Li3OCl (R-3m)
functional: evGW0 from r²SCAN
smallest direct gap from eigenvalue self-consistent GW0: 8.38 eV

Heusler Ru2FeSi
functional: r²SCAN
formation energy from the elements: -0.5 eV per atom

h-BN (P63/mmc), (0001) surface
functional: band alignment in G0W0 (on r²SCAN's bands)
ionisation potential of the most stable crystal face from one-shot GW: 7.29 eV
depth of the G0W0 quasiparticle conduction band edge below the vacuum level: 0.97 eV
experiment: BN (cubic, F-43m): electron affinity = -0.3 eV

1.6-micrometre layer of Al4As3Sb containing 1 × 10¹⁵ dopant atoms per cubic centimetre
functional: VASP (PBE)
voltage at breakdown: 51.8 V
Eth for electron-initiated impact ionization: 2.57 eV
electron drift velocity at the onset of breakdown: 0.652 10⁷ cm/s

cubic inverse perovskite Ba3SbN (1 0 0)
functional: GGA-PBE
specific surface energy: 0.5 J m⁻²

Tl(AsF6)F2 (P1)
functional: r²SCAN+rVV10
total magnetic moment per atom: 0.0 μB/atom

Tl2Ag2SiS4 (Ibam)
functional: HSE06
calculated bandgap: 2.3 eV

OV⁰ defect in cubic SiC at a strain of (+1.5, −0.5, 0)%
functional: ΔSCF r²SCAN
ZPL: 1.082 eV

Hf2N (01-11) (P-3m1)
functional: r²SCAN
specific surface energy: 1.8 J m⁻²

LiPd2Pb (Fm-3m)
functional: GGA-PBE
mass density: 10.35 g cm⁻³
energy relative to competing phases: -46 meV/atom
atomization energy per atom: 3.40 eV per atom
N(EF): 0.43 per eV per atom

H2N–Si–CH2–Si–H dimers
functional: r²SCAN ΔSCF with a full core hole
Si 2p core-level shift of the right atom: 0.53 eV

YNi2Si2 (I4/mmm), (103) surface, no spin
functional: r²SCAN
specific surface energy: 1.6 J m⁻²

Ba3Ir4Sb4 (I-43m), (411) surface
functional: r²SCAN+rVV10
specific surface energy: 0.8 J m⁻²

Tl2SiSe3 (P-1)
functional: DD-RSH-CAM with spin-orbit coupling
calculated bandgap: 2.1 eV
experiment: Tl2SiSe3 (phase not stated): band gap = 2.1 eV

La2Ru2Al (Immm)
functional: r²SCAN
mass density: 7.68 g cm⁻³
energy relative to competing phases: 78 meV/atom
atomization energy per atom: 5.21 eV per atom
N(EF): 0.55 per eV per atom

K2SnBr6 (P4/mnc)
functional: r²SCAN+rVV10
mass density: 3.93 g cm⁻³
energy relative to competing phases: -64 meV/atom
atomization energy per atom: 2.94 eV per atom
experiment: K2SnBr6 (phase not stated): density = 3.783 g/cm³

CuGaO2 with 10^18.5 lithium dopant atoms per cubic centimetre, synthesized at 500 °C with the anion share set to 0.8 and the copper share to 0.5
functional: VASP (PBEsol)
log₁₀ of the valence-band hole concentration in cm⁻³: 18.81

3C-SiC
functional: GGA-PBEsol
cell volume per atom: 10 Å³ per atom
experiment: volume = 10.35 Å³/atom (diffraction)

TiN on 1.9 nm HfO2 and 0.7 nm SiO2, oxygen plane with 3 N, contact plane with 4 Mo
functional: PBEsol interface lineup with HSE06 oxide band edges
Φm,eff: 4.48 eV

KCaP (P4/nmm)
functional: r²SCAN+rVV10
mass density: 1.98 g cm⁻³
atomization energy per atom: 3.20 eV per atom

MoS2:Ta ([Ta] = 10^20.5 cm⁻³, growth temperature 1100 °C, anion share 0.9)
functional: HSE06 defect energies with mass action
log₁₀ of the valence-band hole concentration in cm⁻³: 20.50
log₁₀(solubility/cm⁻³): 20.78
thermodynamic supersaturation: -0.203 eV

tetragonal HfH2 (1 0 1)
functional: r²SCAN
specific surface energy: 1.4 J m⁻²

Ag on H on Ge(110)
functional: our DFT code (r²SCAN)
energy barrier for electrons: 0.0837 eV

Ba2ZnAs2 (Ibam)
functional: r²SCAN+rVV10
mass density: 5.39 g cm⁻³
energy relative to competing phases: -57 meV/atom
atomization energy per atom: 3.62 eV per atom